First-principles data

Stillinger-Weber (force field) predicts that ordered Cd0.2Hg0.8Te in Imm2, no. 44 has a bulk modulus B of 42 GPa.
DFT-PBEsol gives Ga3PAsSb in P3m1, no. 156 a bulk modulus B of 65 GPa.
PET-OMat-S (machine-learned potential) predicts that cubic AlP has a bulk modulus B of 82 GPa. Experimentally, it has a bulk modulus of 95 GPa.
AM05 gives In2GaAlSb4 (indium gallium aluminum antimonide) in P-42m, no. 111 a bulk modulus B of 40 GPa.
MACE-MPA-0 (machine-learned potential) gives CdTe (cadmium telluride) in Fm-3m, no. 225 (at the lattice parameters of MnTe) a bulk modulus B of 106 GPa. In the lab, unstrained CdTe (cubic, F-43m) shows a bulk modulus of 42.4 GPa (298 K).
DFT-PBE gives ordered Ga0.625In0.375N in P3m1, no. 156 a bulk modulus B of 146 GPa.
DFT-r2SCAN gives B2 ScAg a bulk modulus B of 89 GPa.
PBE+D3(BJ) gives NiTe2 (nickel telluride) in P6_3/mmc, no. 194 a bulk modulus B of 49 GPa. As measured, NiTe2 (P-3m1) has a bulk modulus of 53.3 GPa (synchrotron powder XRD at room temperature).
PET-MAD-S 1.6 (machine-learned potential) predicts that KAlF4 in I-4m2 has a bulk modulus B of 27 GPa.
MACE-MPA-0 (machine-learned potential) predicts that double perovskite Cs2AgInF6 in Fm-3m, no. 225 has a bulk modulus B of 35 GPa.
PET-OMat-S (machine-learned potential) gives Fe7Ni intermetallic in C2/m, no. 12 a bulk modulus B of 142 GPa.
PET-OMat-S (machine-learned potential) predicts that Ru2Ir3Si10 (ruthenium iridium silicide) in I4/mmm, no. 139 has a bulk modulus B of 180 GPa.